* (110) Ti<sub>2</sub>MoAl surface (Fm-3m), 8.9 Å slab: PET-OMAD-S (machine-learned potential) surface energy 2.1 J/m²
* ordered W<sub>0.5</sub>Mo<sub>0.5</sub>Al<sub>5</sub> (P312), Ga<sub>Al</sub> (site 2 of 5), 1 in every 30 substituted: PBE density of states within about 0.4 eV of the Fermi level 0.187 states/eV per atom
* IrCo<sub>2</sub>Ni (P3m1): PBE (remark: doubtful: it includes the strain energy of another functional's geometry) formation energy 0.1 eV per atom
* Li<sub>3</sub>TlTe<sub>3</sub> (Pm-3m), Mg<sub>Tl</sub>, 1 in every 8 substituted: PBE lattice constant a 6.004 Å, mean distance from the doped site to its 6 nearest neighbours 2.940 Å, change in volume per atom -0.982 %
* (100) CoNiAl<sub>2</sub> surface (P2<sub>1</sub>), 13.7 Å slab: PBEsol mean distance to the nearest neighbour 2.377 Å, distance between the film's outermost nuclei 12.18 Å, shortest distance between two atoms 2.324 Å
* ordered GaTe<sub>0.5</sub>Se<sub>0.5</sub>, neutral Va<sub>Te</sub> (site 3 of 3) in a sheet, 36-atom host supercell, chemical potentials taken from the elemental phases: PBE formation energy 2.1 eV
* In<sub>2</sub>B<sub>2</sub>AlSb<sub>5</sub> (C222<sub>1</sub>): r²SCAN density 5.533 g/cm³, mean distance to the nearest neighbour 2.475 Å, lattice constant a 5.961 Å, lattice constant b 30.34 Å, lattice constant c 5.888 Å, mean distance from B to its 4 nearest neighbours 2.383 Å
* (100) Mg<sub>5</sub>CdO<sub>6</sub> surface (C2/m), 9.2 Å slab: PBE mean distance to the nearest neighbour 2.082 Å, distance between the film's outermost nuclei 8.092 Å, shortest distance between two atoms 2.035 Å
* BiSb<sub>3</sub>Te<sub>6</sub> (Cm), isolated sheet, 3-layer: PBE+D3(BJ) ionization potential 4.6 eV
* Fe<sub>3</sub>Pt, film, in (111) orientation,, approximately 9 Å thick: r²SCAN work function 4.9 eV
* 3R-MoS<sub>2</sub> (R3m), isolated sheet, 1 ML: HSE06@PBE (remark: doubtful: the step to a band edge, which was taken from another method's bands, may not hold here) ionization potential 6.1 eV [experiment: MoS2 (2H monolayer, P63/mmc): ionisation energy 6.02 eV (monolayer, UPS)]
* TaWMo2 (Cmm2), Ti substituting for Ta, 25% Ti: PBE density of states within about 0.4 eV of the Fermi level 0.592 states/eV per atom
* ordered Ga<sub>0.8</sub>Al<sub>0.2</sub>As (R3m), neutral Ga<sub>As</sub> (site 1 of 5), 30-atom host supercell, chemical potentials taken from the elemental phases: PBE formation energy 1.9 eV
* Al<sub>3</sub>P<sub>2</sub>As (P3m1), -1.2% biaxial strain in the (0001) plane ({111} of the parent cubic lattice): HSE03 calculated widest gap near the Fermi level 1.726 eV, calculated gap between filled and empty levels 1.726 eV
* LaYTa<sub>2</sub>O<sub>8</sub> (C2), Mo<sub>Ta</sub> (site 2 of 2), 1 in every 8 substituted: PBEsol net spin moment of the cell 1 μB, largest spin moment on one atom 0.422 μB
* AgW (Pm-3m): EAM (force field) energy of mixing from W and Ag in the Im-3m structure 801.2 meV/atom
* PtCu<sub>4</sub> (Immm): SevenNet-l3i5 (machine-learned potential) volume 13 Å³ per atom
* MgCdIn4O8 (F-43m): revPBE+D3(BJ) (remark: doubtful) hole mass (harmonic mean over directions) 7.449 m_e
* (10-10) TaMoN<sub>2</sub> surface (P-3m1), 7.5 Å slab: PBE surface energy 2.0 J/m²
* NbN, film, in (10-10) orientation,, roughly 8 Å in thickness, outermost Nb sites occupied by Hf: PBE density of states within about 0.2 eV of the Fermi level 0.407 states/eV per atom
* Li<sub>5</sub>Al<sub>4</sub> (P-3m1), Fe<sub>Al</sub> (next to 4 Al and 10 Li), 1 in every 16 substituted: PBE density of states within about 0.4 eV of the Fermi level 0.247 states/eV per atom, spin polarisation near the Fermi level -18.32 %, net spin moment of the cell 2.266 μB, largest spin moment on one atom 2.422 μB
* potassium hexafluorobismuthate (#206), substitutional Rb impurity at the K site, 1 of 4 replaced: LDA substitution energy 0.1 eV
* PbSnSe2 (R-3m), (11-20) surface, 4.3 Å film: PBE calculated band gap 1.3 eV
* rocksalt MgSe (Fm-3m), As<sub>Se</sub>, 1 in every 27 substituted: HSE06 calculated widest gap near the Fermi level 1.668 eV, calculated gap between filled and empty levels 0.533 eV, net spin moment of the cell 1 μB, largest spin moment on one atom 0.283 μB [experiment: undoped MgSe (zinc blende, F-43m): band gap 4.05 eV (300 K)]